{"formula": "M-YNbO4", "xc": "HSE06@PBE", "calculated band gap [eV]": 5.64, "experiment": "band gap = 4.55 eV (monoclinic fergusonite, powder, UV-vis diffuse reflectance)"}
{"formula": "orthorhombic Rb2Sn2Cl3I3", "sg": "No. 47", "xc": "HSE06@PBE", "calculated band gap [eV]": 0.66}
{"formula": "YAlN2", "sg": "P3m1", "xc": "DFT (r2SCAN)", "calculated band gap [eV]": 2.12}
{"formula": "orthorhombic Pb3SeO6", "sg": "No. 63", "case": "fixed Pb3SO6 cell", "xc": "r²SCAN+rVV10", "calculated band gap [eV]": 2.19}
{"formula": "trigonal MgZn2O3", "sg": "No. 156", "xc": "PBEsol+D3(BJ)", "calculated band gap [eV]": 1.19, "experiment": "MgZn2O3 (alloy, P63mc): band gap = 3.99 eV (film, optical transmission)"}
{"formula": "WSTe", "sg": "R3m", "xc": "GW (G0W0 from PBE)", "calculated band gap [eV]": 0.78}
{"formula": "rhombohedral ScNbC2", "sg": "No. 166", "xc": "AM05", "calculated band gap [eV]": 0.00}
{"formula": "hexagonal LiS", "sg": "No. 194", "xc": "PBE0", "calculated band gap [eV]": 2.84}
{"formula": "orthorhombic RbNbO3", "sg": "No. 38", "case": "fixed KNbO3 cell", "xc": "HSE06@PBE", "calculated band gap [eV]": 3.78}
{"formula": "rhombohedral Li2NbVO6", "sg": "No. 146", "xc": "PW91", "calculated band gap [eV]": 2.90}
{"formula": "hexagonal Li3N", "sg": "No. 191", "case": "biaxially strained by +3% in the (10-10) plane, cell otherwise fixed", "xc": "PBE0", "calculated band gap [eV]": 2.48, "experiment": "unstrained Li3N (P6/mmm): band gap = 2.2 eV (300 K)"}
{"formula": "Ag2CO3", "sg": "P63/mmc", "case": "on the lattice of Na2CO3", "xc": "HSE06@PBE", "calculated band gap [eV]": 1.95, "experiment": "unstrained Ag2CO3 (monoclinic, P21/m): band gap = 2.5 eV"}